DFT results

Formula	Space group	System	Method	Result	experiment
orthorhombic ZrAg5Sn2	Pmm2	biaxial ε∥ = -2%, (100) plane	DFT-r2SCAN	lattice constant a 4.793 Å; lattice constant b 5.812 Å; lattice constant c 5.518 Å; density 9.376 g/cm³; mean distance to the nearest neighbour 2.896 Å; shortest distance from Sn to its first shell of neighbours 2.913 Å	-
orthorhombic BaFe2P4	Fddd	-	DFT-PBE	lattice constant a 5.386 Å; lattice constant b 9.505 Å; lattice constant c 19.11 Å	-
orthorhombic GeSi2O6	C222	biaxial ε∥ = -1.6%, (001) plane	DFT-PBEsol	lattice constant a 5.050 Å; lattice constant b 8.886 Å; lattice constant c 5.768 Å; density 2.885 g/cm³; mean distance to the nearest neighbour 1.623 Å; shortest distance from Ge to its first shell of neighbours 1.727 Å	-
orthorhombic CuGaCl4	Cmmm	external pressure of 4 GPa	DFT-PBEsol	lattice constant a 7.740 Å; lattice constant b 8.279 Å; lattice constant c 3.509 Å; density 4.063 g/cm³; mean distance to the nearest neighbour 2.345 Å; shortest distance from Cu to its first shell of neighbours 2.351 Å	-
hexagonal Sc2O2S	P63/mmc	uniaxially strained by +1.5% along [1-100]	DFT-PBEsol	lattice constant a 3.544 Å; lattice constant c 12.41 Å; density 3.827 g/cm³; mean distance to the nearest neighbour 2.214 Å; shortest distance from Sc to its first shell of neighbours 2.094 Å; longest distance from Sc to its first shell of neighbours 2.141 Å	unstrained Sc2O2S (P63/mmc): a = 3.52, c = 12.519 Å
tetragonal Cd2ZnTe3	I-4m2	-	DFT-PBE	lattice constant a 4.557 Å; lattice constant c 19.41 Å; density 5.543 g/cm³; mean distance to the nearest neighbour 2.772 Å; shortest distance from Zn to its first shell of neighbours 2.704 Å; longest distance from Zn to its first shell of neighbours 2.704 Å	-
In2NAs	Pmn21	+1.2% biaxial strain in the (001) plane	DFT-PBE	lattice constant a 3.915 Å; lattice constant b 7.140 Å; lattice constant c 6.295 Å; density 6.012 g/cm³; mean distance to the nearest neighbour 2.320 Å; shortest distance from In to its first shell of neighbours 2.202 Å	-
InFe3O6	R3	-1.5% biaxial strain in the (0001) plane	DFT-PBEsol	lattice constant a 5.057 Å; lattice constant c 14.05 Å; density 6.057 g/cm³; mean distance to the nearest neighbour 1.938 Å; shortest distance from Fe to its first shell of neighbours 1.916 Å; longest distance from Fe to its first shell of neighbours 2.116 Å	-
Sn3Ge4Si3	Cm	+2% biaxial strain in the (11-20) plane	DFT-r2SCAN	lattice constant a 7.336 Å; lattice constant b 4.109 Å; lattice constant c 17.51 Å; density 4.644 g/cm³; mean distance to the nearest neighbour 2.512 Å; shortest distance from Sn to its first shell of neighbours 2.601 Å	-
trigonal Ga3PAs2	P3m1	external pressure of 4 GPa	DFT-PBE	lattice constant a 3.921 Å; lattice constant c 19.42 Å; density 5.011 g/cm³; mean distance to the nearest neighbour 2.396 Å; shortest distance from P to its first shell of neighbours 2.355 Å; longest distance from P to its first shell of neighbours 2.385 Å	-
orthorhombic Mn2Pt3Si2	Pbam	-	DFT-PBE	lattice constant a 6.225 Å; lattice constant b 8.640 Å; lattice constant c 3.946 Å	-
tetragonal WTeMo2O12	I4mm	biaxial ε∥ = +2%, (001) plane	DFT-PBE	lattice constant a 7.759 Å; lattice constant c 7.732 Å; density 4.962 g/cm³; mean distance to the nearest neighbour 1.884 Å; shortest distance from Te to its first shell of neighbours 1.939 Å; longest distance from Te to its first shell of neighbours 1.955 Å	-
triclinic LaBN2	P-1	biaxial ε∥ = -1.5%, (010) plane	DFT-PBEsol	lattice constant a 6.453 Å; lattice constant b 6.856 Å; lattice constant c 7.639 Å; density 6.051 g/cm³; mean distance to the nearest neighbour 1.702 Å; shortest distance from La to its first shell of neighbours 2.366 Å	LaBN2 (P-1): a = 6.613, b = 6.87, c = 7.798 Å (diffraction, on the paper's own axes)
monoclinic Pb6SeS5	C2/m	biaxial ε∥ = +0.75%, (010) plane	DFT-PBE	lattice constant a 7.457 Å; lattice constant b 12.75 Å; lattice constant c 7.458 Å; density 7.364 g/cm³; mean distance to the nearest neighbour 3.004 Å; shortest distance from S to its first shell of neighbours 2.990 Å	-
w-BN	-	uniaxially strained by +1% along [0001]	DFT-PBEsol	lattice constant a 2.541 Å; lattice constant c 4.247 Å; density 3.470 g/cm³; mean distance to the nearest neighbour 1.561 Å; shortest distance from N to its first shell of neighbours 1.561 Å; longest distance from N to its first shell of neighbours 1.590 Å	unstrained BN (wurtzite (B4), P63mc): a = 2.55, c = 4.215 Å (X-ray powder diffraction); unstrained BN (wurtzite, P63mc): density = 3.49 g/cm³ (calculated from X-ray data)
Ag5CuSn2	Pm	-1% uniaxial strain along [001]	DFT-PBEsol	lattice constant a 5.068 Å; lattice constant b 4.718 Å; lattice constant c 5.831 Å; density 10.01 g/cm³; mean distance to the nearest neighbour 2.847 Å; shortest distance from Ag to its first shell of neighbours 2.812 Å	-
cubic SrTiO3	Pm-3m	+1% uniaxial strain along [111]	DFT (LDA)	lattice constant a 3.861 Å; density 5.295 g/cm³; mean distance to the nearest neighbour 2.088 Å; shortest distance from Ti to its first shell of neighbours 1.930 Å; longest distance from Ti to its first shell of neighbours 1.930 Å; mean transverse strain -0.250 %	unstrained SrTiO3 (cubic perovskite, Pm-3m): a = 3.905 Å (single crystal, XRD); unstrained SrTiO3 (isometric, Pm-3m): density = 5.13 g/cm³ (single crystal)
orthorhombic Ag2O3	Fdd2	-	DFT-PBEsol	lattice constant a 10.44 Å; lattice constant b 12.82 Å; lattice constant c 3.684 Å; density 7.105 g/cm³; mean distance to the nearest neighbour 1.978 Å; shortest distance from Ag to its first shell of neighbours 1.956 Å	a = 10.49, b = 12.869, c = 3.664 Å (diffraction, on the paper's own axes), density = 7.084 g/cm³
beta-SnS	Cmcm	uniaxially strained by -0.8% along [001]	rev-vdW-DF2	lattice constant a 4.102 Å; lattice constant b 11.53 Å; lattice constant c 4.068 Å; density 5.206 g/cm³; mean distance to the nearest neighbour 2.606 Å; shortest distance from S to its first shell of neighbours 2.606 Å	unstrained SnS (Pnma): density = 5.08 g/cm³ (288 to 298 K)
Sr2TiNbO6	P4/mmm	-3% biaxial strain in the (001) plane	DFT-PBE	lattice constant a 3.884 Å; lattice constant c 8.158 Å; density 5.558 g/cm³; mean distance to the nearest neighbour 2.115 Å; shortest distance from Sr to its first shell of neighbours 2.720 Å; longest distance from Sr to its first shell of neighbours 2.915 Å	-
tetragonal Hf4ZrC5	I4/mmm	-	DFT-PBE	lattice constant a 3.296 Å; lattice constant c 23.29 Å; density 11.36 g/cm³; mean distance to the nearest neighbour 2.320 Å; shortest distance from Zr to its first shell of neighbours 2.330 Å; longest distance from Zr to its first shell of neighbours 2.348 Å	-
rhombohedral In3GaAl4O12	R3	external pressure of 20 GPa	DFT-PBEsol	lattice constant a 4.971 Å; lattice constant c 25.52 Å; density 6.513 g/cm³; mean distance to the nearest neighbour 1.871 Å; shortest distance from O to its first shell of neighbours 1.821 Å; longest distance from O to its first shell of neighbours 2.256 Å	-
tetragonal CsFe2SiAs	I4mm	ferromagnetic (001) planes stacked antiferromagnetically	DFT-PBEsol	lattice constant a 3.670 Å; density 5.531 g/cm³; mean distance to the nearest neighbour 2.552 Å	-
orthorhombic TaV3O8	Cmmm	biaxial ε∥ = -0.8%, (100) plane	DFT-PBEsol	lattice constant a 6.507 Å; lattice constant b 6.470 Å; lattice constant c 5.753 Å; density 6.332 g/cm³; mean distance to the nearest neighbour 1.925 Å; shortest distance from Ta to its first shell of neighbours 1.975 Å	-